{"compound": "Nb5Ni", "space_group": "No. 65", "system": "at 20 GPa", "method": "PET-MAD-S 1.6 (machine-learned potential)", "atomic volume [Å^3/atom]": 15.0, "observed": "Nb5Ni (Fd-3m) at ambient pressure: volume 16.44 Å³/atom (diffraction)"}
{"compound": "Lu2N", "space_group": "No. 166", "method": "mBEEF", "atomic volume [Å^3/atom]": 18.5}
{"compound": "β-Ga2Se3", "space_group": "Cc", "system": "-0.8% biaxial strain in the (001) plane", "method": "DFT-LDA", "atomic volume [Å^3/atom]": 23.6, "observed": "unstrained Ga2Se3 (Cc): volume 24.56 Å³/atom (diffraction)"}
{"compound": "ScAl2", "space_group": "No. 191", "method": "GGA-PBEsol", "atomic volume [Å^3/atom]": 17.9}
{"compound": "Y2ZnGa3Al4", "space_group": "P-4m2", "method": "HISS", "atomic volume [Å^3/atom]": 18.9}
{"compound": "Mg2CuAlSe4", "space_group": "I-42m", "system": "+3% biaxial strain in the (100) plane", "method": "AM05", "atomic volume [Å^3/atom]": 24.3}
{"compound": "ordered In0.25Al0.75N", "space_group": "No. 38", "system": "-0.8% uniaxial strain along [100]", "method": "r2SCAN meta-GGA", "atomic volume [Å^3/atom]": 11.6}
{"compound": "InAlTe3", "space_group": "No. 161", "method": "DFT-LDA", "atomic volume [Å^3/atom]": 28.3}
{"compound": "Lu2S2Se", "space_group": "No. 71", "method": "WC", "atomic volume [Å^3/atom]": 24.9}
{"compound": "RbAlBr6", "space_group": "No. 1", "method": "HSE06 hybrid DFT", "atomic volume [Å^3/atom]": 43.2}
{"compound": "Ga2At3", "space_group": "No. 141", "system": "-0.75% biaxial strain in the (110) plane", "method": "r2SCAN meta-GGA", "atomic volume [Å^3/atom]": 37.6}
{"compound": "In4Al3N6As", "space_group": "No. 160", "method": "r2SCAN meta-GGA", "atomic volume [Å^3/atom]": 14.9}
{"compound": "RuNi2Al3", "space_group": "No. 123", "method": "MS-PBEl", "atomic volume [Å^3/atom]": 12.4}
{"compound": "Gd3GaO", "space_group": "No. 221", "system": "-3.6% uniaxial strain along [001]", "method": "HSE12s", "remark": "not the ground state", "atomic volume [Å^3/atom]": 21.7}
{"compound": "ordered Sc0.25Al0.75N", "space_group": "No. 38", "method": "PET-MAD-S 1.6 (machine-learned potential)", "atomic volume [Å^3/atom]": 11.4}
{"compound": "KNa2Au3P2", "space_group": "No. 166", "method": "r2SCAN meta-GGA", "atomic volume [Å^3/atom]": 23.3}
{"compound": "Y4Te3SeS3", "space_group": "No. 5", "method": "GGA-PBEsol", "atomic volume [Å^3/atom]": 27.2}
{"compound": "SrLaAu4", "space_group": "No. 65", "method": "r2SCAN meta-GGA", "atomic volume [Å^3/atom]": 25.1}
{"compound": "Ge3P4", "space_group": "No. 227", "method": "GGA-PBEsol", "atomic volume [Å^3/atom]": 19.1}
{"compound": "CuIrNi2Al4", "space_group": "No. 25", "method": "GGA-PBEsol", "atomic volume [Å^3/atom]": 12.5}
{"compound": "Ir4In4AlB", "space_group": "No. 12", "method": "BEEF-vdW", "atomic volume [Å^3/atom]": 17.4}
{"compound": "wurtzite CdO", "space_group": "P63mc", "method": "HSE06 hybrid DFT", "atomic volume [Å^3/atom]": 16.3, "observed": "CdO (Fm-3m): volume 12.94 Å³/atom (diffraction)"}
{"compound": "SrThCl6", "space_group": "R-3", "method": "r2SCAN meta-GGA", "atomic volume [Å^3/atom]": 32.8}
{"compound": "LaCu4", "space_group": "I4/mmm", "method": "r2SCAN meta-GGA", "atomic volume [Å^3/atom]": 16.7, "observed": "LaCu4 (I-4m2): volume 16.92 Å³/atom (diffraction)"}